DFT results

With r2SCAN+U+rVV10, we obtain for K2MnCrCl6 in I4/m a Neel temperature of 74 K, a mean field temperature of 104 K, a Curie Weiss temperature of 18 K, a magnon bandwidth of 19 meV, a fastest magnon speed of 3.8 km/s and a slowest magnon speed of 3.0 km/s.
With r2SCAN+U, we obtain for tetragonal RbMoO(PO<sub>4</sub>)Cl in P4/nmm, tetragonal a Neel temperature of 3.9 K, a mean field temperature of 9.4 K, a Curie Weiss temperature of -3.2 K, a magnon bandwidth of 6.5 meV and a fastest magnon speed of 4.5 km/s. As measured, it has a Néel temperature of 7.8 K (by heat capacity, on a single crystal).